Crystal; Space group; Method; Remark; Result; measured
calcite-type ferric borate; R3̄c, no. 167; r2SCAN; -; "max. atomic moment 3.94 Bohr magnetons; saturation magnetic polarisation J_s 0.00 T; energy by which FM order is favored over the best competing order -165 meV per magnetic atom"; ordered moment 4.7 μB (for Fe, 77 K), saturation magnetisation 0.0115 T (300 K, weak ferromagnetic moment)
PdSeI₂; P1̄, no. 2; optB86b-vdW; -; net magnetic moment μ 0.00 μ_B/atom; -
Ga₂Te₂S; Imm2, no. 44; AFQMC on the volume (against r²SCAN+rVV10); -; ΔV/V (AFQMC − DFT) -0.9 %; -
6H-BaTcO3; P63/mmc; r2SCAN; -; "theoretical density 6.93 g/cm³; energy relative to competing phases -73 meV atom⁻¹; atomisation energy per atom 5.77 eV per atom"; -
MoCu₂Se₄; I4̄2m, no. 121; the RPA on a reaction (on r²SCAN's orbitals, with some energies from r²SCAN); from its rivals; RPA-calculated mean Li half-cell voltage on discharge to 0.05 V 1.67 V; -
TlLiCl₂; Cmcm, no. 63; HSE06; -; calculated minimum direct band gap 4.60 eV; -
GaSiO₃(213̄0); P3̄1m, no. 162; r2SCAN; -; specific surface energy 0.93 J/m²; -
La₈Ge₅Se(121); I4̄, no. 82; r2SCAN; -; specific surface energy 0.93 J/m²; -
SrO; Pm-3m; HSE06; -; calculated minimum direct band gap 4.39 eV; SrO (Fm-3m): smallest direct gap 5.79 eV (at X, at an unstated temperature, by optical measurements, on a single crystal)
LiGeBO₄; I4̄, no. 82; r2SCAN; -; "theoretical density 3.67 g/cm³; energy relative to competing phases -16 meV atom⁻¹; atomisation energy per atom 5.55 eV per atom"; -
1T-zirconium diselenide; P3̄m1, no. 164; an optimally tuned hybrid (PBE-based, with a spin-orbit correction); -; calculated lowest direct band gap minus fundamental band gap from the optimally tuned hybrid 0.82 eV; -
sodium rhodanide; Pnma, no. 62; r2SCAN; -; electronic dielectric permittivity ε_el (r2SCAN meta-GGA) 2.66; -